{"formula": "FeV", "sg": "Pm-3m, no. 221", "xc": "r2SCAN", "remark": "doubtful", "unit cell dimension a [angstrom]": 2.934, "ρ [g cm⁻³]": 7.022, "mean distance to the closest neighbouring atom [angstrom]": 2.541, "average nearest-neighbor distance around Fe (CN = 8) [angstrom]": 2.541, "experimental value": "a = 2.91 Å (diffraction)"}
{"formula": "Mo2W2Nb3", "sg": "R-3m, no. 166", "xc": "HSE06", "average volume per atom [Å^3/atom]": 16.4}
{"formula": "As2S3", "sg": "C2/m, no. 12", "case": "lattice fixed to that of As2Se3", "xc": "HSE12", "computed E_gap [eV]": 1.30, "experimental value": "unstrained As2S3 (amorphous): optical gap 2.34 eV (optical absorption)"}
{"formula": "PtGe2", "sg": "Fm-3m, no. 225", "xc": "optB88-vdW", "remark": "doubtful", "density of states N(E) averaged over approximately EF ± 0.4 eV [states/eV per atom]": 0.440}